Computed values

YMnW2O8 (Pc) by r2SCAN+U => formation energy -2.6 eV per atom
tetragonal TcCo₅Al₄ (P4/mmm) by r2SCAN => shear modulus 111 GPa, Young's modulus 275 GPa
chalcostibite CuSbS₂ by r2SCAN => volume 21 Å³ per atom [experiment: volume = 20.70 Å³/atom (diffraction)]
cubic HfZrZn₂ (Fm3̄m) by r2SCAN => formation energy -0.3 eV per atom
rhombohedral BiSbTeSe₂ (R3m) by HSE06 => calculated least direct gap 0.58 eV [experiment: BiSbTeSe2 (tetradymite solid solution, R-3m): band gap = 0.3 eV (77 K, scanning tunneling spectroscopy)]
orthorhombic V₁₂CuGe₃ (Pmmm) by PBEsol => density 7.18 g/cm³, energy above competing phases 28 meV/atom, states at Fermi level 1.66 per eV per atom
Fe2Co5Si (Pbam), (041) surface by r2SCAN => surface energy 2.3 J/m²
hexagonal Ca₂Pd₁₂Ge₇ (P6̄) by r2SCAN => density 8.92 g/cm³, energy above competing phases 3 meV/atom, cohesive energy 4.48 eV/atom, states at Fermi level 0.42 per eV per atom
galena (PbS) (Fm-3m), interstitial O by r2SCAN+rVV10, against HSE06's band edges => defect's acceptor level, above the valence-band top 0.23 eV, defect's deepest level, from the nearer band edge 0.23 eV
Fe5Ga2Si (P4/mmm) by r2SCAN => shear modulus 42 GPa, Young's modulus 115 GPa
cubic SrGdRh₄ (F4̄3m), (3 3 1) surface by r2SCAN => surface energy 1.6 J/m²
Cu2In2Te3S (C2), interstitial C by r2SCAN+rVV10, against HSE06's band edges => defect's donor level, below the conduction-band bottom 0.89 eV, defect's deepest level, from the nearer band edge 0.10 eV
orthorhombic La₃NS₃ (Pnma) by r2SCAN+D4 => shear modulus 31 GPa, Young's modulus 78 GPa
monoclinic KCuZrTe₃ (P2₁/m) by r2SCAN+rVV10 => volume 30 Å³ per atom
rhombohedral Mn₃Pd₅Sn₂ (R3̄m), (0001) surface by r2SCAN => surface energy 1.4 J/m²
orthorhombic Ca₂₃PtHf₄O₃₂ (Cmmm) by r2SCAN => shear modulus 71 GPa, Young's modulus 175 GPa